fcc Ni by DFT-LDA → volume 10.1 Å³/atom [experimental value: volume = 10.94 Å³/atom (293 K, diffraction)]
Co4HfZrSi4 [Cmmm] by DFT (PBE) → volume 13.4 Å³/atom
marcasite-type FeSe2 by r2SCAN meta-GGA → volume 16.4 Å³/atom [experimental value: volume = 16.51 Å³/atom (148 K, diffraction)]
zinc-blende AlAs [F-43m] by DFT (PBEsol) → volume 22.9 Å³/atom [experimental value: volume = 22.67 Å³/atom (diffraction)]
InBAlAs3 [Imm2, No. 44] by PET-OMat-S (machine-learned potential) → volume 21.8 Å³/atom
Nb2TiMoS8 [Pm, No. 6] by PET-MAD-S 1.6 (machine-learned potential) → volume 19.1 Å³/atom
ordered Ge0.25Sn0.5Si0.25O2 [P2/m, No. 10] by r2SCAN meta-GGA → volume 10.3 Å³/atom
WC-type MoP by MACE-MPA-0 (machine-learned potential) → volume 14.2 Å³/atom [experimental value: volume = 14.35 Å³/atom (diffraction)]
Co3Ge2Se2 [R-3m] by PET-OMat-S (machine-learned potential) → volume 15.1 Å³/atom
MgCuO3 [R-3, No. 148] by r2SCAN meta-GGA → volume 9.7 Å³/atom
Ge7C [P-43m, No. 215] by GFN1-xTB (tight binding) → volume 21.3 Å³/atom
Cs2PbCdBr5Cl [Pmmm] by SevenNet-0 (machine-learned potential) → volume 38.8 Å³/atom
NaLiTaNbO6 [R3] by DFT (PBEsol) → volume 11.3 Å³/atom
hexagonal Na3Bi [P63/mmc, No. 194] by DFT-LDA → volume 28.9 Å³/atom
NbTe4 [P4/mcc, No. 124] by PET-OMat-S (machine-learned potential) → volume 30.0 Å³/atom [experimental value: volume = 27.67 Å³/atom (diffraction)]
SrCaTi2O6 [I-42m] by r2SCAN meta-GGA → volume 11.6 Å³/atom
SrMgF4 [Cmc21, No. 36] by DFT (PBE) → volume 14.0 Å³/atom [experimental value: SrMgF4 (P21): volume = 13.31 Å³/atom (298 K, diffraction)]
OsGa3 [P42/mnm] by SevenNet-l3i5 (machine-learned potential) → volume 18.4 Å³/atom
LiFeP [P4/nmm, No. 129] by SevenNet-0 (machine-learned potential) → volume 13.6 Å³/atom
HfAl4NbC6 [C2/m, No. 12] by DFT (PBE) → volume 10.6 Å³/atom
Na3Cl2I [P-3m1, No. 164] by PET-OMAD-S+D3(BJ) (machine-learned potential) → volume 24.0 Å³/atom
InAlGaSbAs2 [C2, No. 5] by PET-OMAD-S+D3(BJ) (machine-learned potential) → volume 25.6 Å³/atom
MnCoPdNi [Pmm2, No. 25] by AM05 → volume 12.1 Å³/atom
ordered Cd0.5Zn0.5O [Pmc21, No. 26] by MACE-MPA-0+D3(BJ) (machine-learned potential) → volume 14.2 Å³/atom